DFT results

1. ZnSiN2 in P3m1, No. 156, (11-20) surface plane, 4.6 Å thick: optB88-vdW VBM depth below vacuum 5.8 eV
2. zinc-blende MgSe in F-43m, (110) surface, 4.2 Å film: HSE06@PBE VBM depth below vacuum 7.1 eV
3. Ca2Be4As3P in P1, neutral P vacancy, 50-atom cell, from the pure elements: r2SCAN+rVV10 (remark: doubtful: it includes the strain energy of another functional's geometry) defect formation energy 4.4 eV
4. ordered In0.5Ga0.5Se in Cm, No. 8, nanosheet, thickness of 2 layers: r2SCAN+rVV10 calculated direct band gap 1.621 eV
5. AlIn2P2As in P3m1, No. 156, neutral phosphorus on the indium site (next to 3 As and 1 P), pure-element reservoirs, 24-atom supercell: PBE+D3(BJ) (remark: doubtful: it includes the strain energy of another functional's geometry) defect formation energy 1.9 eV
6. PdPtTe2 in R3m, (11-20) surface, 4.0 Å film: DFT (PBEsol) VBM depth below vacuum 5.2 eV
7. LiSbTe2 in P-3m1, (10-10) surface, 14.8 Å film: DFT (PBE) CBM depth below vacuum 4.1 eV
8. ordered Cd0.5Zn0.5Se0.5Te0.5 in P3m1, No. 156, vanadium-on-zinc substitution (next to 1 Se and 3 Te), sublattice concentration 1/8: MACE-MPA-0 (machine-learned potential) substitution energy 1.5 eV
9. HfGeTe4 in Cmc2_1, No. 36: DFT (PBEsol) a-axis lattice constant 3.952 Å, unit-cell parameter b 15.83 Å, lattice parameter c 10.85 Å, crystallographic density D_x 7.451 g/cm^3, average nearest-neighbor distance ⟨d_NN⟩ 2.730 Å, shortest interatomic distance 2.677 Å [measured: a = 3.979, b = 15.953, c = 10.973 Å (290 K, diffraction, on the paper's own axes), density 7.35 g/cm³ (orthorhombic, 113 K, X-ray density)]
10. VTiGeSi3 in C222, No. 21: DFT (PBE) average DOS within approximately ±0.4 eV of the Fermi level 0.370 states/eV per atom
11. ScBiSb2Se2Te4, sheet: HSE06 hybrid DFT (remark: doubtful: it includes the strain energy of another functional's geometry) mixing enthalpy ΔH_mix with respect to BiSbSeTe2 and ScSbSeTe2 in the same 2D structure 4.240 meV per atom
12. MnFe3 in P-6m2, (11-20) surface, 6.1 Å film: PW91 (remark: doubtful) average DOS within approximately ±0.2 eV of the Fermi level 2.040 states/eV per atom
13. ZrGeSb in P4/nmm, No. 129, (1 0 0) surface plane, 5.7 Å thick: DFT (PBEsol) average nearest-neighbor distance ⟨d_NN⟩ 2.799 Å, vertical distance between the film's topmost and bottommost nuclei 3.843 Å, shortest interatomic distance 2.650 Å
14. SnVTe4 in P2/m, No. 10, neutral tin monovacancy, pure-element reservoirs, 24-atom supercell: MACE-MPA-0 (machine-learned potential) (remark: doubtful: it includes the strain energy of another functional's geometry) defect formation energy 0.9 eV
15. ordered InGa0.5Al0.5O3 in P-6m2, No. 187, tin-on-indium substitution, sublattice concentration 1/6: r2SCAN meta-GGA calculated widest band gap in the vicinity of the Fermi level 2.204 eV, calculated energy of the lowest unoccupied state relative to the highest occupied state 0.000 eV
16. Mg8ZnCdO10 in C2/m: DFT (PBEsol) mean interatomic distance between zinc and its 6 nearest neighbouring atoms 2.148 Å, mean interatomic distance between cadmium and its 6 nearest neighbouring atoms 2.259 Å
17. Co5Ir5Ru2 in P3m1, No. 156, platinum-on-ruthenium substitution (next to 6 Co and 6 Ru), 25% Pt substitution: DFT (PBEsol) a-axis lattice constant 2.661 Å, lattice parameter c 24.84 Å, average nearest-neighbor distance at the 12-coordinate dopant site 2.646 Å, ΔV/V (per-atom volumes) 0.823 %
18. NiRuSi4 in P4/mmm, No. 123, (1 0 1) surface plane, 12.8 Å thick: PET-OMat-S (machine-learned potential) surface energy σ 1.0 J/m2
19. WC-type NbN in P-6m2, No. 187, (11-20) surface plane, 4.4 Å thick: DFT (PBE) surface energy σ 2.9 J/m2
20. ThRh2Si2 in I4/mmm, Ga substituting for Si, 1 in 10: r2SCAN meta-GGA substitution energy 0.6 eV
21. Al2CuRh in C2/m, No. 12: PET-MAD-S 1.6 (machine-learned potential) V/N 14 Å3/atom
22. B1 PbS, gallium-on-lead substitution, sublattice concentration 1/16: r2SCAN meta-GGA a-axis lattice constant 5.938 Å, average nearest-neighbor distance at the 6-coordinate dopant site 2.817 Å, ΔV/V (per-atom volumes) -1.846 %
23. MoNbS4 in P-6m2, No. 187, neutral molybdenum on the niobium site, 24-atom supercell: optB88-vdW (remark: doubtful) average DOS within approximately ±0.4 eV of the Fermi level 0.307 states/eV per atom
24. GeSe2 in Fdd2, No. 43, (1 0 0) surface plane, 6.9 Å thick: revTPSS VBM depth below vacuum 5.4 eV